First-principles data

Q: What does r2SCAN give for Y2O2Se in P-3m1 (-3% axial strain in the [11-20] direction)?
A: The calculated band gap is 2.38 eV.

Q: What does r2SCAN give for Y2NBi in P4/nmm (+2% (110) biaxial strain)?
A: The calculated band gap is 0.00 eV.

Task: estimate the LDA result for SiGeN2O in P1 (+1.5% (001) biaxial strain).
Answer: calculated band gap 3.40 eV

Q: What does HSE06+D3(BJ) give for ordered Hf0.5Ti0.5S0.25Se1.75 in P3m1 (+2% (0001) biaxial strain)?
A: The calculated band gap is 0.29 eV.

Q: What does HSE06 give for CdSc2ZrO in P4/mmm (on the lattice of MgSc2ZrO)?
A: The calculated band gap is 0.00 eV.

Q: What does HSE06 give for alpha-Ti in P63/mmc (+1.2% biaxial strain in the (10-10) plane)?
A: The calculated band gap is 0.00 eV.
In the lab, unstrained Ti (P63/mmc) shows a band gap of 0 eV (a metal, no gap).

Q: What does WC give for Ga2SeTe2 in Imm2 (pressure: 8 GPa)?
A: The calculated band gap is 0.45 eV.
Experiment gives Ga2SeTe2 (defect zincblende with ordered vacancy planes, F-43m) at ambient pressure a band gap of 1.22 eV (optical transmission and reflectance).

Q: What does GW (G0W0 from r2SCAN) give for Cd2ZnS3 in Cmc21?
A: The calculated band gap is 2.49 eV.

Q: What does r2SCAN+SOC give for Hf2Nb2Cu in I4/mmm?
A: The calculated band gap is 0.00 eV.

Q: What does r2SCAN give for trigonal BaSi2 in P-3m1 (+2.4% uniaxial strain along [0001])?
A: The calculated band gap is 0.00 eV.
In experiments on unstrained BaSi2 (orthorhombic), the band gap is 1.3 eV (polycrystal, resistivity vs temperature).

Q: What does DD-RSH-CAM give for Cs2Rb2OBr2 in I4/mmm?
A: The calculated band gap is 4.14 eV.

Q: What does revM11 give for P2Se in P21/m (+0.75% (001) biaxial strain)?
A: The calculated band gap is 4.31 eV.

Task: estimate the HSE06 result for AlBNP in Pmc21 (+3% (100) biaxial strain).
Answer: calculated band gap 1.48 eV

Task: estimate the mTASK result for Hf3PtS3Se5 in P3m1.
Answer: calculated band gap 0.93 eV

Task: estimate the LDA result for ordered Mg0.25Cd0.25Zn0.5Se0.5S0.5 in C2 (-2.25% (001) biaxial strain).
Answer: calculated band gap 1.43 eV

Q: What does r2SCANh give for BeHF in I212121 (-1% (100) biaxial strain)?
A: The calculated band gap is 7.83 eV.

Task: estimate the HSE06 result for TaAu in Pmmn.
Answer: calculated band gap 0.00 eV

Q: What does DD-RSH-CAM give for SrVNO2 in P4mm (in the SrNbNO2 lattice)?
A: The calculated band gap is 3.24 eV.

Task: estimate the LDA result for AlIn3AsSb3 in Pmm2.
Answer: calculated band gap 0.00 eV

Task: estimate the HSEsol result for Ba3Sr3As4P2 in P-62m.
Answer: calculated band gap 0.86 eV

Q: What does CAM-B3LYP give for CaVZnF6 in P312 (+2.4% (0001) biaxial strain)?
A: The calculated band gap is 6.18 eV.

Task: estimate the HSE12s+SOC result for TaW4Mo in Pm.
Answer: calculated band gap 0.00 eV

Task: estimate the rVV10 result for ordered In0.5Al0.25Ga0.25P0.75As0.25 in Cm.
Answer: calculated band gap 0.82 eV

Q: What does PBEsol give for LiIrS2 in R-3m?
A: The calculated band gap is 0.98 eV.